{"compound": "SiO₂", "space_group": "P1", "system": "uniaxial strain ε = +1% along [100]", "measured": "unstrained SiO2 (P42/mnm): optical gap = 8.75 eV (single crystal, 290 K, optical absorption threshold)", "method": "r²SCAN", "calculated smallest direct gap [eV]": 6.507}
{"compound": "ReCl₆", "space_group": "P3̄1m", "system": "biaxially strained by -1% in the (0001) plane", "method": "rev-vdW-DF2", "net moment [μB/atom]": 0.14}